When KYSn2O6 (space group Amm2) (at a pressure of 5 GPa) is calculated with r2SCAN meta-GGA, the CBM effective mass is 0.26 mₑ.
When diamond cubic Si (space group Fd-3m) is calculated with GW (G0W0@PBE), the theoretical smallest direct gap is 3.212 eV. In the lab, it shows a smallest direct gap of 3.4 eV (diamond, approximate).
We ran PW91 on Cd6S3SeTe2 (space group P3m1) and found that its theoretical Eg is 0.00 eV.
When Ba2ZrTiS6 (space group P-3m1) is calculated with PET-OMAD-S (machine-learned potential), the mean atomic volume is 23.3 Å³ per atom.
When hcp Li (space group P63/mmc) (-1% uniaxial strain along [11-20]) is calculated with DFT (PBE), the mean atomic volume is 20.1 Å³ per atom. When unstrained Li (P63/mmc) is measured, the volume is 21.34 Å³/atom (78 K, diffraction).
When HfZrSi2S8 (space group P422) is calculated with PET-MAD-S 1.6 (machine-learned potential), the elastic constant C44 is 48.80 GPa.
When ordered Mg0.4Zn0.6S (space group R3m) (+3% equibiaxial strain in (0001)) is calculated with DFT (PBEsol), the mean atomic volume is 21.3 Å³ per atom.
We ran DFT (PBE) on Ti2Si3C5 (space group R3m) (-1.5% biaxial strain in the (0001) plane) and found that its direction-averaged hole mass mh (harmonic mean) is 0.756 mₑ, its E_strained − E_unstrained is 7.141 meV atom⁻¹ and its avg. in-plane stress (+ = tension) is -6.692 GPa.
We ran rigid-ion Morse (force field) on lithium scandate (LiScO2) (space group P41212) and found that its elastic constant C44 is 19.88 GPa and its ν_VRH is 0.398.
When Mo2SSe2Te (space group P3m1) (+1.5% biaxial (0001) strain at constant perpendicular cell length) is calculated with GW (G0W0@PBE) (remark: doubtful), the theoretical Eg is 0.44 eV.
We ran PBEsol+D3 on CdSnSeTe (space group P-6m2) and found that its theoretical Eg is 0.00 eV.
We ran DFT (PBEsol) on RuIr (space group R-3m) (lattice fixed to that of RuNi) and found that its density of electronic states g(E) within roughly 0.2 eV on either side of the Fermi level is 0.729 states/eV per atom, its average vF is 8.382 10⁵ m/s, its Drude plasma energy ħω_p averaged over directions is 11.32 eV, its free-carrier plasma energy in the ab plane is 11.53 eV, its Drude plasma frequency for light polarized along c is 10.87 eV and its (ρλ)_avg over directions is 3.631 10⁻¹⁶ Ω m².
We ran DFT (PBEsol) on Mn3Co3GaGe (space group P4mm) (+2% [001] uniaxial strain, lateral dimensions fixed) and found that its net magnetic moment μ is 1.21 μ_B/atom.
When Mo4SSeTe6 (space group P3m1) (uniaxially strained by +2.25% along [11-20]) is calculated with rev-vdW-DF2, the E_strained − E_unstrained is 4.265 meV atom⁻¹ and the uniaxial normal stress (compression negative) is 2.597 GPa.
We ran DFT (PBEsol) on a 2D sheet of ordered In0.5Ga0.5Se (uniaxial strain εxx = -1%, x ∥ shortest lattice vector) (remark: doubtful) and found that its ionisation energy is 6.00 eV.
When ordered In0.5Ga0.5Sb (space group P3m1) is calculated with PET-MAD-S 1.6 (machine-learned potential) (remark: without LO-TO splitting), the highest phonon wavenumber at q = 0 (without LO–TO splitting) is 205 1/cm.
When BaPbSr2Hf4O12 (space group I4/mmm) (at a pressure of 10 GPa) is calculated with PET-MAD-S 1.6+D3(BJ) (machine-learned potential), the mean atomic volume is 13.3 Å³ per atom.
When ordered W0.375Mo0.625N (space group P-3m1) (-3% biaxial (0001) strain at constant perpendicular cell length) is calculated with r2SCAN meta-GGA (remark: doubtful), the E_strained − E_unstrained is 55.75 meV atom⁻¹.
We ran DFT (PBEsol) on lonsdaleite (carbon) (space group P63/mmc) and found that its CBM effective mass is 0.37 mₑ. Experimentally, C (diamond, Fd-3m) has an electron mass of 0.386 m_e (single crystal, conductivity, time-resolved cyclotron resonance).
We ran vdW-DF2 on HfPI (space group P3m1) and found that its bulk modulus B0 is 27 GPa.
When ordered Hf0.75Zr0.25N (space group Cmmm) (-1% equibiaxial strain in (001)) is calculated with SevenNet-0 (machine-learned potential), the mean atomic volume is 11.7 Å³ per atom.
When Hg2CdSTe2 (space group Imm2) is calculated with RPBE+D3, the theoretical Eg is 0.00 eV.
When Cd3S2Te (space group C2/m) is calculated with LAK, the density of electronic states g(E) within roughly 0.4 eV on either side of the Fermi level is 0.082 states/eV per atom.
When Sn3SiGe4 (space group P-43m) (+2.4% biaxial strain in the (001) plane) is calculated with MACE-MPA-0 (machine-learned potential), the E_strained − E_unstrained is 5.592 meV atom⁻¹ and the avg. in-plane stress (+ = tension) is 1.353 GPa.